Simulation summary

Task: estimate the HSE06 result for NiFe [#12] (remark: doubtful: it relaxed to a cell whose proportions differ from the given one's by over 8%).
Answer: net spin moment 2.07 μB per atom
In the lab, Fe0.5Ni0.5 (alloy, Fm-3m) shows a saturation moment per atom of 1.65 μB (magnetisation).

Q: What does LDA give for CrMn<sub>2</sub>Ga [#225] ((001)-plane biaxial strain: -1.2%)?
A: The net spin moment is 0.88 μB per atom.

Q: What does HSE03 give for MnFe<sub>2</sub>In [#225]?
A: The net spin moment is 0.40 μB per atom.

Q: What does PBEsol give for Fe<sub>2</sub>CoPd<sub>3</sub> [#10]?
A: The net spin moment is 1.47 μB per atom.

Task: estimate the SOGGA result for Na<sub>2</sub>NiPd<sub>2</sub> [#12].
Answer: net spin moment 0.10 μB per atom

Task: estimate the r²SCAN result for TiMnAu<sub>4</sub> [#12].
Answer: net spin moment 0.75 μB per atom

Task: estimate the r²SCAN+rVV10 result for Fe<sub>2</sub>GaB<sub>2</sub> [#65].
Answer: net spin moment 0.61 μB per atom

Q: What does HSE06 give for Cr<sub>3</sub>Co<sub>4</sub>Zn [#166] (remark: doubtful: the cell isn't fully relaxed)?
A: The net spin moment is 2.30 μB per atom.

Task: estimate the r²SCAN-L result for BaCrO<sub>3</sub> [#221] (using the BaMoO<sub>3</sub> cell parameters).
Answer: net spin moment 0.40 μB per atom

Q: What does PBEsol give for BaMn<sub>2</sub>Sb<sub>2</sub>O [#123]?
A: The net spin moment is 0.00 μB per atom.

Q: What does HSE06 give for Fe<sub>4</sub>BiAs [#74]?
A: The net spin moment is 2.01 μB per atom.

Task: estimate the LDA result for TiCoNiAl [#216].
Answer: net spin moment 0.00 μB per atom

Q: What does PBEsol give for Y<sub>2</sub>CrN [#166]?
A: The net spin moment is 0.81 μB per atom.

Task: estimate the r²SCAN+D3(BJ) result for SnHfV<sub>2</sub>S<sub>8</sub> [#10] (using the SnHfNb<sub>2</sub>S<sub>8</sub> cell parameters).
Answer: net spin moment 0.17 μB per atom

Q: What does TPSS give for Ni2LaSrN2 [P-4m2, No. 115]?
A: The net spin moment is 0.10 μB per atom.

Task: estimate the r²SCAN+SOC result for NiNbTe [#156] (using the NiSbTe cell parameters).
Answer: net spin moment 0.33 μB per atom

Q: What does PBEsol+SOC give for Cs2RuClBr5 [I4mm]?
A: The net spin moment is 0.22 μB per atom.

Task: estimate the PBEsol+U result for K<sub>2</sub>VMnF<sub>6</sub> [#225].
Answer: net spin moment 0.20 μB per atom

Task: estimate the PBEsol result for Co<sub>4</sub>AlSi<sub>3</sub> [#229].
Answer: net spin moment 0.32 μB per atom

Task: estimate the PBEsol+SOC result for CrNiIrPt [Pmmm].
Answer: net spin moment 0.43 μB per atom

Task: estimate the r²SCAN result for AuCrS2 [R-3m] ((10-10) biaxial strain, ε = +1%).
Answer: net spin moment 0.00 μB per atom

Task: estimate the optB86b-vdW result for NiAl<sub>2</sub>S<sub>4</sub> [#12] (using the NiGa<sub>2</sub>S<sub>4</sub> cell parameters).
Answer: net spin moment 0.00 μB per atom

Task: estimate the PBEsol result for MnPt [#51] (remark: not the ground state).
Answer: net spin moment 2.16 μB per atom

Task: estimate the TASK result for Ba2CrSbO6 [Fm-3m] (+1.5% biaxial strain in the (111) plane).
Answer: net spin moment 0.30 μB per atom

Q: What does SCAN give for Cu3Au-type PtNi<sub>3</sub> ((110)-plane biaxial strain: +2%)?
A: The net spin moment is 0.74 μB per atom.
In experiments on unstrained PtNi3 (Cu3Au type, Pm-3m), the saturation moment per atom is 0.415 μB (0 K, ordered state).

Task: estimate the MS-B86bl result for TiFeCoSi [F-43m] (+0.75% biaxial strain in the (001) plane).
Answer: net spin moment 0.25 μB per atom
When unstrained TiFeCoSi (F-43m) is measured, the saturation moment per atom is 0.3108 μB (magnetometry).

Task: estimate the PBEsol result for CoNi<sub>2</sub>Cu [#123] (using the CoPt<sub>2</sub>Cu cell parameters).
Answer: net spin moment 0.77 μB per atom

Task: estimate the HSE06 result for Hf3MnO [Pm-3m].
Answer: net spin moment 0.63 μB per atom

Task: estimate the HSE06 result for MnRu<sub>2</sub>Sb [#166].
Answer: net spin moment 0.00 μB per atom

Task: estimate the PBEsol result for Sr2FeO2F2 [I4/mmm] (-2.4% uniaxial strain along [110]).
Answer: net spin moment 0.41 μB per atom

Q: What does PBEsol+SOC give for Sr<sub>4</sub>MnCuO<sub>6</sub> [#12]?
A: The net spin moment is 0.33 μB per atom.

Q: What does LDA give for ordered Hf<sub>0.5</sub>Ti<sub>0.5</sub>Fe<sub>2</sub> [#216] (remark: doubtful)?
A: The net spin moment is 0.96 μB per atom.